Computed values

compound & symmetry & theory & result & experiment \\
\hline
C$_{3}$H$_{3}$F$_{3}$N$_{4}$ & P2$_{1}$/c & r2SCAN + SOC & spin-orbit-induced spin splitting in the valence band 0.00 meV; linear spin-splitting coefficient for holes 0.00 eV Å; SOC-induced conduction-band spin splitting 0.00 meV; k-linear conduction-band spin-splitting coefficient 0.00 eV Å & - \\
H$_{5}$IrY & Immm & DFT (r2SCAN) & Re ε$_{r}$ at 633 nm wavelength 3.8; dielectric loss factor ε″ at 633 nm wavelength 1.5 & - \\
C$_{6}$H$_{11}$Cl$_{5}$OZr & P$\bar{1}$ & r2SCAN+rVV10 & cell volume per atom 13.2 A^3/atom & volume = 13.73 Å³/atom (123 K, diffraction) \\
AgAl$_{4}$Ba$_{3}$ & Pmmn & DFT (r2SCAN) & C$_{44}$ 0.3 GPa; C$_{55}$ 24.2 GPa; C$_{66}$ 16.2 GPa & - \\
Cl$_{4}$Cs$_{2}$F$_{2}$Re & C2/m & r2SCAN+rVV10 & ΔH$_{f}$ -2.05 eV/atom & - \\
Al$_{2}$Ni$_{8}$Sb & C2/m & DFT (r2SCAN) & principal component of the electric field gradient at the aluminum site -0.78 ×10²¹ V/m²; quadrupole asymmetry parameter for aluminum 0.79; size of the Al NMR quadrupolar coupling C$_{Q}$ 2.78 MHz; maximum aluminum nuclear quadrupole resonance (NQR) frequency 0.761 MHz; principal component of the electric field gradient at the antimony site -6.33 ×10²¹ V/m²; quadrupole asymmetry parameter for antimony 0.29 & - \\
CaAg4In2Ga & R-3m & DFT (r2SCAN) & cell volume per atom 20.9 A^3/atom & - \\
As$_{3}$La$_{2}$Y & I4/mmm & r2SCAN+rVV10 & lanthanum 5d occupation number per atom 2.0; lanthanum 4f occupation number per atom 0.2; centre of gravity of the occupied La 4f states with respect to the Fermi energy -1.29 eV; yttrium 4d occupation number per atom 1.8; arsenic 4s occupation number per atom 1.6; centre of gravity of the occupied As 4s states with respect to the Fermi energy -9.75 eV & - \\
Ba$_{3}$BiP & Pnma & r2SCAN+rVV10 & phosphorus 3p occupation number per atom 5.0; normalized first moment of the occupied P 3p projected density of states about the VBM -0.77 eV & - \\
Ca$_{6}$S$_{5}$Se & C2/m & DFT (r2SCAN) & electron effective mass 0.43 m_0 & - \\
La$_{5}$Mg$_{3}$ & P4/mmm & DFT (r2SCAN) & DOS at the Fermi level 0.89 per eV per atom & - \\
Cl$_{6}$HgNaY & P$\bar{3}$1c & r2SCAN+rVV10 & average volume of sodium atoms by Bader partitioning 9.4 Å³; average volume of yttrium atoms by Bader partitioning 13.9 Å³; average volume of mercury atoms by Bader partitioning 19.6 Å³; average volume of chlorine atoms by Bader partitioning 32.4 Å³ & - \\